Calculated properties

PBEsol gives the Sc-Au-Al compound Sc5AuAl4 [P4/mmm] (remark: doubtful) a density of electronic states g(E) within roughly 0.2 eV on either side of the Fermi level of 0.685 states/eV per atom. r2SCAN+D3(BJ)-ATM gives the (110) surface of Rh-Sn compound RhSn4 [I41/acd] (film thickness 6.6 Å) a surface formation energy of 0.9 J/m2. PBEsol gives the (10-10) surface of Mg-Bi compound Mg5Bi [P-62m] (film thickness 4.8 Å) (remark: doubtful) a density of electronic states g(E) within roughly 0.2 eV on either side of the Fermi level of 0.759 states/eV per atom. r2SCAN+D4 predicts that substitutional As on the S site (AsS) in Al2BaS2Se2 [Cccm] (on 1 of 8 sublattice sites) has a M_tot per cell of 1 μ_B and a maximum local spin moment of 0.393 μ_B. PBEsol predicts that hexagonal OZr [P-62m] has a cell volume per atom of 13 Å³/atom. As measured, OZr (Fm-3m) has a volume of 12.33 Å³/atom (diffraction). optB88-vdW predicts that the neutral Sn vacancy (VSn) (site 2 of 3) in Ba-Pd-Au-Sn compound Ba2Pd3AuSn4 [P-4m2] (supercell size: 30 atoms) has a density of electronic states g(E) within roughly 0.4 eV on either side of the Fermi level of 0.566 states/eV per atom. r2SCAN predicts that substitutional P on the Ge site (PGe) in GePdS [Pca21] (on 1 of 8 sublattice sites) has a calculated electronic gap between occupied and empty levels of 0.000 eV and a calculated largest eigenvalue gap in the neighborhood of the Fermi level of 0.201 eV. rVV10 predicts that a 2D slab of Mo3Se7TeV [Cm] (1L nanosheet) has a formation energy from the elements of -0.4 eV atom⁻¹.